Within r2SCAN, Sr5Bi2OTe (P4/mmm, #123) (with the lattice vectors of Sr5Bi2OSe) is found to have an elastic tensor component C33 of 91.99 GPa, an elastic tensor component C44 of 18.98 GPa, a VRH Poisson's ratio of 0.255, a longitudinal sound velocity vl (polycrystalline) of 3.779 km/s, an isotropic aggregate VS of 2.169 km/s and a Debye temperature ΘD from the average sound velocity of 225.3 K.
Within PBEsol, CuGa2Te4 (I-42m, #121) (orthorhombic Fmm2 starting geometry) is found to have an elastic tensor component C33 of 50.01 GPa, an elastic tensor component C44 of 22.33 GPa, a VRH Poisson's ratio of 0.314, a longitudinal sound velocity vl (polycrystalline) of 3.118 km/s, an isotropic aggregate VS of 1.624 km/s and a Debye temperature ΘD from the average sound velocity of 177.9 K.
Within vdW-DF2, SrScPt2Ga2 (P-3m1, #164) is found to have an elastic tensor component C33 of 79.71 GPa, an elastic tensor component C44 of 17.24 GPa, a VRH Poisson's ratio of 0.364, a longitudinal sound velocity vl (polycrystalline) of 3.450 km/s, an isotropic aggregate VS of 1.596 km/s and a Debye temperature ΘD from the average sound velocity of 189.5 K.
Within r2SCAN, HfAuGa (P-62m, #189) (with the lattice vectors of HfRhGa) is found to have an elastic tensor component C33 of 206.3 GPa, an elastic tensor component C44 of 87.87 GPa, a VRH Poisson's ratio of 0.381, a longitudinal sound velocity vl (polycrystalline) of 4.334 km/s, an isotropic aggregate VS of 1.900 km/s and a Debye temperature ΘD from the average sound velocity of 250.8 K.
Within HSE06, Ti7Sn (I4/mmm, #139) (with the lattice vectors of V7Sn) is found to have an elastic tensor component C33 of 337.4 GPa, an elastic tensor component C44 of 95.50 GPa, a VRH Poisson's ratio of 0.384, a longitudinal sound velocity vl (polycrystalline) of 6.749 km/s, an isotropic aggregate VS of 2.929 km/s and a Debye temperature ΘD from the average sound velocity of 408.7 K.
In4NAs3 (P3m1, #156) (with the lattice vectors of In4NP3) was studied in r2SCAN, where its elastic tensor component C33 equals 163.9 GPa, its elastic tensor component C44 equals 19.12 GPa, its VRH Poisson's ratio equals 0.385, its longitudinal sound velocity vl (polycrystalline) equals 4.457 km/s, its isotropic aggregate VS equals 1.930 km/s and its Debye temperature ΘD from the average sound velocity equals 228.0 K.
δ-Ni2Al3 (P-3m1, #164) was studied in r2SCAN, where its elastic tensor component C33 equals 312.3 GPa, its elastic tensor component C44 equals 100.2 GPa, its VRH Poisson's ratio equals 0.223, its longitudinal sound velocity vl (polycrystalline) equals 7.551 km/s, its isotropic aggregate VS equals 4.511 km/s and its Debye temperature ΘD from the average sound velocity equals 624.0 K.
Within PBEsol, TiPt7 (P-6m2) is found to have an elastic tensor component C33 of 399.2 GPa, an elastic tensor component C44 of 49.14 GPa, a VRH Poisson's ratio of 0.374, a longitudinal sound velocity vl (polycrystalline) of 4.372 km/s, an isotropic aggregate VS of 1.961 km/s and a Debye temperature ΘD from the average sound velocity of 267.1 K.
Li2ThBi2 (P-3m1, #164) was studied in HSE06, where its elastic tensor component C33 equals 65.71 GPa, its elastic tensor component C44 equals 21.50 GPa, its VRH Poisson's ratio equals 0.243, its longitudinal sound velocity vl (polycrystalline) equals 3.050 km/s, its isotropic aggregate VS equals 1.776 km/s and its Debye temperature ΘD from the average sound velocity equals 192.7 K.
CuNiAl (P3m1, #156) was studied in PBEsol, where its elastic tensor component C33 equals 270.8 GPa, its elastic tensor component C44 equals 64.19 GPa, its VRH Poisson's ratio equals 0.315, its longitudinal sound velocity vl (polycrystalline) equals 5.800 km/s, its isotropic aggregate VS equals 3.015 km/s and its Debye temperature ΘD from the average sound velocity equals 436.1 K.
LiAgSO4 (I-4, #82) was studied in PBEsol, where its elastic tensor component C33 equals 58.49 GPa, its elastic tensor component C44 equals 13.47 GPa, its VRH Poisson's ratio equals 0.391, its longitudinal sound velocity vl (polycrystalline) equals 4.218 km/s, its isotropic aggregate VS equals 1.787 km/s and its Debye temperature ΘD from the average sound velocity equals 251.0 K.
Ba2RuHgN (P4/mmm, #123) was studied in r2SCAN, where its elastic tensor component C33 equals 262.1 GPa, its elastic tensor component C44 equals 21.50 GPa, its VRH Poisson's ratio equals 0.293, its longitudinal sound velocity vl (polycrystalline) equals 3.644 km/s, its isotropic aggregate VS equals 1.972 km/s and its Debye temperature ΘD from the average sound velocity equals 221.7 K.
CO2 (P42/mnm, #136) was studied in HSE06+D3, where its elastic tensor component C33 equals 11.15 GPa, its elastic tensor component C44 equals 6.39 GPa and its VRH Poisson's ratio equals 0.306. When CO2 (Pa-3) is measured, the Poisson's ratio is 0.26 (80 K).
Within vdW-DF-cx, SrY3Mg4 (P4/mmm, #123) is found to have an elastic tensor component C33 of 46.50 GPa, an elastic tensor component C44 of 33.61 GPa, a VRH Poisson's ratio of 0.274, a longitudinal sound velocity vl (polycrystalline) of 4.393 km/s, an isotropic aggregate VS of 2.452 km/s and a Debye temperature ΘD from the average sound velocity of 265.9 K.
Al2GeS (I-42d, #122) (at a pressure of 4 GPa) was studied in PBEsol, where its elastic tensor component C33 equals 116.0 GPa, its elastic tensor component C44 equals 42.81 GPa, its VRH Poisson's ratio equals 0.330, its longitudinal sound velocity vl (polycrystalline) equals 6.284 km/s, its isotropic aggregate VS equals 3.164 km/s and its Debye temperature ΘD from the average sound velocity equals 384.2 K.
Within PBEsol, MgZnSe2 (I-42d, #122) is found to have an elastic tensor component C33 of 69.94 GPa, an elastic tensor component C44 of 29.04 GPa, a VRH Poisson's ratio of 0.339, a longitudinal sound velocity vl (polycrystalline) of 4.412 km/s, an isotropic aggregate VS of 2.176 km/s and a Debye temperature ΘD from the average sound velocity of 251.3 K.
Nb4CrOsB4 (P4/m) was studied in HSE06, where its elastic tensor component C33 equals 470.5 GPa, its elastic tensor component C44 equals 245.7 GPa, its VRH Poisson's ratio equals 0.222, its longitudinal sound velocity vl (polycrystalline) equals 7.774 km/s, its isotropic aggregate VS equals 4.649 km/s and its Debye temperature ΘD from the average sound velocity equals 678.9 K.
Within HSE06, K2AlH5 (P4/mmm, #123) is found to have an elastic tensor component C33 of 62.79 GPa, an elastic tensor component C44 of 15.37 GPa, a VRH Poisson's ratio of 0.209, a longitudinal sound velocity vl (polycrystalline) of 5.293 km/s, an isotropic aggregate VS of 3.210 km/s and a Debye temperature ΘD from the average sound velocity of 423.4 K.
RuCu2Al3 (P-3m1, #164) was studied in PBEsol, where its elastic tensor component C33 equals 293.5 GPa, its elastic tensor component C44 equals 49.04 GPa, its VRH Poisson's ratio equals 0.318, its longitudinal sound velocity vl (polycrystalline) equals 6.124 km/s, its isotropic aggregate VS equals 3.162 km/s and its Debye temperature ΘD from the average sound velocity equals 448.5 K.
Na2BeGeAs2 (P3m1, #156) was studied in PBEsol, where its elastic tensor component C33 equals 53.73 GPa, its elastic tensor component C44 equals 8.10 GPa, its median optical excitation energy equals 3.120 eV and its VRH Poisson's ratio equals 0.275.
CdZn2S2Se (R3m) was studied in PBEsol, where its elastic tensor component C33 equals 129.5 GPa, its elastic tensor component C44 equals 19.36 GPa, its VRH Poisson's ratio equals 0.336, its longitudinal sound velocity vl (polycrystalline) equals 4.493 km/s, its isotropic aggregate VS equals 2.233 km/s and its Debye temperature ΘD from the average sound velocity equals 266.4 K.
CsAcSe2 (P63/mmc, #194) was studied in PBEsol, where its elastic tensor component C33 equals 50.52 GPa, its elastic tensor component C44 equals 16.70 GPa, its VRH Poisson's ratio equals 0.274, its longitudinal sound velocity vl (polycrystalline) equals 3.067 km/s, its isotropic aggregate VS equals 1.711 km/s and its Debye temperature ΘD from the average sound velocity equals 169.8 K.
KB2BiO6 (R-3, #148) was studied in optB88-vdW, where its elastic tensor component C33 equals 55.50 GPa, its elastic tensor component C44 equals 22.80 GPa, its VRH Poisson's ratio equals 0.284, its longitudinal sound velocity vl (polycrystalline) equals 4.585 km/s, its isotropic aggregate VS equals 2.520 km/s and its Debye temperature ΘD from the average sound velocity equals 348.4 K.
Ca2Cu2BiSb (P-4m2, #115) was studied in r2SCAN, where its elastic tensor component C33 equals 113.9 GPa, its elastic tensor component C44 equals 30.41 GPa, its VRH Poisson's ratio equals 0.246, its longitudinal sound velocity vl (polycrystalline) equals 4.052 km/s, its isotropic aggregate VS equals 2.351 km/s and its Debye temperature ΘD from the average sound velocity equals 270.6 K.